DFT results

Task: estimate the EAM (force field) result for Cu₃MoTi₄ (P4/mmm) (-0.8% uniaxial strain along [100]).
Answer: V/N 15 Å³/atom

Task: estimate the HSE06 result for wurtz-stannite Cu₂MgSiS₄ (-1% biaxial strain in the (001) plane).
Answer: V/N 19 Å³/atom
As measured, unstrained Cu2MgSiS4 (Pmn21) has a volume of 18.83 Å³/atom (293 K, diffraction).

Task: estimate the PET-MAD-S 1.6 (machine-learned potential) result for Rh₃Hf₂ (I4/mmm).
Answer: V/N 17 Å³/atom

Q: What does MACE-MPA-0 (machine-learned potential) give for Sc2AgZn (Pmma) (+1% biaxial strain in the (001) plane)?
A: The V/N is 20 Å³/atom.

Task: estimate the PET-MAD-S 1.6 (machine-learned potential) result for InTi₂N MAX phase (-0.8% biaxial strain in the (10-10) plane).
Answer: V/N 14 Å³/atom

Q: What does PET-OMat-S (machine-learned potential) give for RuCo4 (I4/m)?
A: The V/N is 11 Å³/atom.

Task: estimate the WC result for Zr3Ta5Si8 (Pm).
Answer: V/N 16 Å³/atom

Task: estimate the PBEsol result for CsNbI5Cl (P1).
Answer: V/N 39 Å³/atom